Calculated properties

- Hf$_4$S$_3$SeTe$_4$ (P3m1): LDA heat of formation -1.20 eV per atom
- GeSi2N4 (Cc), +1% biaxial strain in the (010) plane: PBE unit cell dimension a 6.667 Å, lattice parameter b 9.368 Å, lattice parameter c 5.797 Å, ρ 4.137 g/cm^3, mean NN distance 1.776 Å, minimum distance from Ge to its nearest neighbors 1.850 Å
- SbGa4PAs4 (Cm): PBEsol (remark: doubtful: the gap is so narrow that the bands may be inverted) electron band mass 0.24 m₀
- CoAu2AgSn4 (P2/m), +0.5% uniaxial strain along [010]: PBEsol DOS near E$_F$ (about ±0.2 eV) 0.539 states/eV per atom, spin polarization around the Fermi energy -5.27 %, maximum site-projected spin moment 0.312 μB, energy difference ΔE with respect to the unstrained lattice 0.117 meV per atom, uniaxial tensile stress (negative in compression) 0.363 GPa
- bilayer calcium ruthenate (I4/mmm), on the lattice of Sr3Ru2O7: PBEsol (remark: doubtful) net spin moment 0.26 μB per atom
- silica (C2/c): PBE heat of formation -2.81 eV per atom [lab value: SiO2 (P3221): formation enthalpy -910.6 kJ/mol (298.15 K, CODATA key value)]
- Mo$_4$SSe$_7$ (Pm): HSE06@PBE theoretical direct gap E$_g$,dir 1.475 eV
- InAlO$_3$ (Pm$\bar{3}$m): optB86b-vdW DOS near E$_F$ (about ±0.2 eV) 0.268 states/eV per atom
- Ga$_4$Sb$_3$Bi (P$\bar{4}$m2): SevenNet-0+D3(BJ) (machine-learned potential) bulk modulus 47 GPa
- In$_4$Te$_2$SeS (P3m1): PET-OMat-S+D3(BJ) (machine-learned potential) (remark: without LO-TO splitting) highest Γ-point phonon frequency 231 cm-1
- TaWMo$_2$ (P2/m): SCAN DOS near E$_F$ (about ±0.2 eV) 0.389 states/eV per atom, Fermi-surface average of v$_F$ 7.654 10⁵ m/s
- CdZnS$_2$ (P3m1), P3m1 order with 50% unlike pairs: SevenNet-0 (machine-learned potential) average volume per atom 23.1 Å³ per atom